Simulation summary

Compound, Space group, Case, Functional, Result, experiment
CaCs2Br4, P4/mmm, -, r2SCAN+rVV10, density ρ 3.64 g/cc; energy above the lowest-energy combination of other phases 23 meV/atom; atomisation energy per atom 3.56 eV atom⁻¹, -
KTaN2, I-42d, -, r2SCANh, heat of formation -1.11 eV atom⁻¹, -
Co4K3O8, P4mm, -, r2SCAN+U, heat of formation -1.27 eV atom⁻¹, -
HfCu2K2S4, C222, -, r2SCAN+rVV10, heat of formation -1.23 eV atom⁻¹, -
lead metastannate, R3m, -, r2SCANh, computed band gap Eg 2.78 eV, "PbSnO3 (Fd-3m): band gap 2.8 eV (powder, UV-vis diffuse reflectance)"
AlZrPt2, P63/mmc, -, r2SCAN, rigidity modulus 72 GPa; Young's modulus 191 GPa, -
Mo3SiO8, P3m1, -, r2SCAN, heat of formation -2.21 eV atom⁻¹, -
barium aluminum oxide, Ima2, -, r2SCAN, magnetic moment 0.00 Bohr magnetons per atom, -
TcMnO3, P-1, -, r2SCAN+U, heat of formation -1.86 eV atom⁻¹, -
U2CaO6, Immm, -, r2SCAN, maximum on-site magnetic moment 0.87 μ_B; saturation magnetization 0.00 T; energy advantage of parallel spin alignment over the best alternative arrangement -2 meV per magnetic atom, -
Au2Lu, I4/mmm, -, r2SCAN, rigidity modulus 48 GPa; Young's modulus 126 GPa, -
NbNiO4, I41md, -, r2SCAN, computed smallest valence-to-conduction band separation at the same k-point 0.94 eV, -
rubidium iron tetrafluoride, R3m, -, r2SCAN, heat of formation -2.78 eV atom⁻¹, -
FeSbO4, P2/c, -, r2SCAN+U, rigidity modulus 97.9 GPa; Young's modulus 252 GPa, -
IrCs4SbCl12, P4/mmm, -, r2SCAN+rVV10, computed band gap Eg 0.00 eV, -
Sn2MgGd2, P4/mbm, element: H, r2SCAN, mean binding energy of hydrogen atoms occupying interstitial voids 0.35 eV atom⁻¹; volumetric swelling on hydrogen uptake -1.2 %; number of H atoms inserted per formula unit 0.5; energy above the convex hull of competing phases when fully loaded with hydrogen 14 meV/atom; magnitude of the volume change per added H atom 3.2 Å3, -
SCOC, I4/mmm, -, r2SCAN linear response, mean-field T_N from linear-response exchange constants 406 K, -
InAl3O6, R32, -, r2SCAN, magnetic moment 0.00 Bohr magnetons per atom, -
silver(III) fluoride, R-3c, -, r2SCAN, average volume per atom 15.4 A^3/atom, -
NiNaF4, P21/c, -, r2SCAN+rVV10, density ρ 3.75 g/cc; energy above the lowest-energy combination of other phases 5 meV/atom, -
MoCu2Se4, I-42m, -, r2SCAN, computed band gap Eg 1.09 eV, -
AlAcF6, R-3, -, r2SCAN+rVV10, density ρ 6.43 g/cc; energy above the lowest-energy combination of other phases -9 meV/atom; atomisation energy per atom 5.89 eV atom⁻¹, -
RhFe3N, P4/mmm, -, r2SCAN, heat of formation -0.04 eV atom⁻¹, -
TiPdPr2O6, P21/c, -, r2SCAN, density ρ 6.87 g/cc; energy above the lowest-energy combination of other phases 103 meV/atom, -